First-principles data

rhombohedral Hg2Zn3Se4Te (R3m), -1% (0001) biaxial strain
functional: SevenNet-l3i5+D3(BJ) (machine-learned potential)
remark: without LO-TO splitting
maximum zone-center phonon frequency (no LO-TO splitting): 220 1/cm

tetragonal BaMg2In2 (I4/mmm)
functional: r2SCAN
remark: without LO-TO splitting
maximum zone-center phonon frequency (no LO-TO splitting): 203 1/cm

orthorhombic Ta6Cr2FeCo3 (Immm)
functional: r2SCAN
remark: without LO-TO splitting
maximum zone-center phonon frequency (no LO-TO splitting): 285 1/cm

monoclinic Cd3ZnS3Te (Pm), (010)-plane biaxial strain: +1%, cell clamped out of plane
functional: MACE-MPA-0+D3(BJ) (machine-learned potential)
remark: without LO-TO splitting
maximum zone-center phonon frequency (no LO-TO splitting): 274 1/cm

rhombohedral KLaTl2I6 (R3)
functional: HSE06
remark: without LO-TO splitting
maximum zone-center phonon frequency (no LO-TO splitting): 126 1/cm

trigonal LaScNi2Sn2 (P-3m1), external pressure of 3 GPa
functional: r2SCAN
remark: without LO-TO splitting
maximum zone-center phonon frequency (no LO-TO splitting): 239 1/cm

cubic CdHf3N4 (Pm-3m)
functional: PET-MAD-S 1.6 (machine-learned potential)
remark: without LO-TO splitting
maximum zone-center phonon frequency (no LO-TO splitting): 542 1/cm

ZnTlAlSe3Te (P1), -1.5% biaxial strain in the (001) plane, other dimensions held
functional: PBEsol
remark: without LO-TO splitting
maximum zone-center phonon frequency (no LO-TO splitting): 356 1/cm

monoclinic Ba2AgAuO4 (C2/m), +2.25% shear, axes [100] and [001]
functional: PBEsol
remark: without LO-TO splitting
maximum zone-center phonon frequency (no LO-TO splitting): 558 1/cm

rhombohedral Na2SrPbBr6 (R3), at the lattice parameters of Na2SrPbCl6
functional: r2SCAN
remark: without LO-TO splitting
maximum zone-center phonon frequency (no LO-TO splitting): 232 1/cm

rhombohedral Y4AuZn2Al (R-3m)
functional: PET-OMat-S (machine-learned potential)
remark: without LO-TO splitting
maximum zone-center phonon frequency (no LO-TO splitting): 235 1/cm

orthorhombic CsCuCdSe2 (Cmme)
functional: PBEsol
remark: without LO-TO splitting
maximum zone-center phonon frequency (no LO-TO splitting): 312 1/cm

tetragonal CuAg2Sn (I4/mmm)
functional: r2SCAN
remark: without LO-TO splitting
maximum zone-center phonon frequency (no LO-TO splitting): 153 1/cm

monoclinic CaLa2TiO6 (C2/m)
functional: MACE-MPA-0+D3(BJ) (machine-learned potential)
remark: without LO-TO splitting
maximum zone-center phonon frequency (no LO-TO splitting): 683 1/cm

tetragonal NiHfN2 (I41/amd)
functional: PBEsol
remark: not the ground state; doubtful; without LO-TO splitting
maximum zone-center phonon frequency (no LO-TO splitting): 616 1/cm

stannite-type CuMn2InSe4 (I-42m)
functional: r2SCAN
remark: without LO-TO splitting
maximum zone-center phonon frequency (no LO-TO splitting): 226 1/cm

tetragonal TaSiSb (P4/nmm)
functional: PBEsol
remark: without LO-TO splitting
maximum zone-center phonon frequency (no LO-TO splitting): 368 1/cm

trigonal Sr2TeI2 (P-3m1)
functional: r2SCAN+D3(BJ)
remark: without LO-TO splitting
maximum zone-center phonon frequency (no LO-TO splitting): 154 1/cm

Li2SnO3 (Cmmm)
functional: PET-OMat-S (machine-learned potential)
remark: without LO-TO splitting
maximum zone-center phonon frequency (no LO-TO splitting): 594 1/cm

Ti6Nb3NiPd2 (Cmmm), +3.38% shear strain between [100] and [001]
functional: PBEsol
remark: without LO-TO splitting
maximum zone-center phonon frequency (no LO-TO splitting): 272 1/cm

Pb3Hg2Se2Te3 (R3m)
functional: PET-OMAD-S (machine-learned potential)
remark: without LO-TO splitting
maximum zone-center phonon frequency (no LO-TO splitting): 128 1/cm

trigonal VInAsF6 (P3), at the lattice parameters of VInSbF6
functional: r2SCAN
remark: without LO-TO splitting
maximum zone-center phonon frequency (no LO-TO splitting): 562 1/cm

trigonal HgZn3STe3 (P3m1), +1.6% (10-10) biaxial strain
functional: Stillinger-Weber (force field)
remark: without LO-TO splitting
maximum zone-center phonon frequency (no LO-TO splitting): 397 1/cm

Ta5Fe (Cmmm)
functional: HISS
remark: without LO-TO splitting
maximum zone-center phonon frequency (no LO-TO splitting): 236 1/cm

monoclinic SrZnSeO5 (C2/c), at the lattice parameters of SrZnTeO5
functional: PBEsol
remark: without LO-TO splitting
maximum zone-center phonon frequency (no LO-TO splitting): 616 1/cm

tetragonal IrIn6 (P4/mmm), -3% (110) biaxial strain
functional: PBEsol
remark: without LO-TO splitting
maximum zone-center phonon frequency (no LO-TO splitting): 173 1/cm

tetragonal MoPt2Cu (P4/mmm)
functional: HSE06
remark: without LO-TO splitting
maximum zone-center phonon frequency (no LO-TO splitting): 244 1/cm

TiMo2AlC2 MAX phase
functional: PBEsol
remark: without LO-TO splitting
maximum zone-center phonon frequency (no LO-TO splitting): 726 1/cm
expt.: highest zone-centre phonon 704.2 cm⁻¹ (powder, Raman)

Al2GeO5 (Cmcm)
functional: r2SCAN+D3(BJ)
remark: without LO-TO splitting
maximum zone-center phonon frequency (no LO-TO splitting): 932 1/cm

tetragonal Al3As2Sb (I-4m2), external pressure of 6 GPa
functional: r2SCAN
remark: without LO-TO splitting
maximum zone-center phonon frequency (no LO-TO splitting): 402 1/cm

rhombohedral SrBi2ZrO6 (R-3), at the lattice parameters of CaBi2ZrO6
functional: PBEsol
remark: without LO-TO splitting
maximum zone-center phonon frequency (no LO-TO splitting): 680 1/cm

Y3Ru2In (P4/mmm)
functional: SevenNet-l3i5 (machine-learned potential)
remark: without LO-TO splitting
maximum zone-center phonon frequency (no LO-TO splitting): 183 1/cm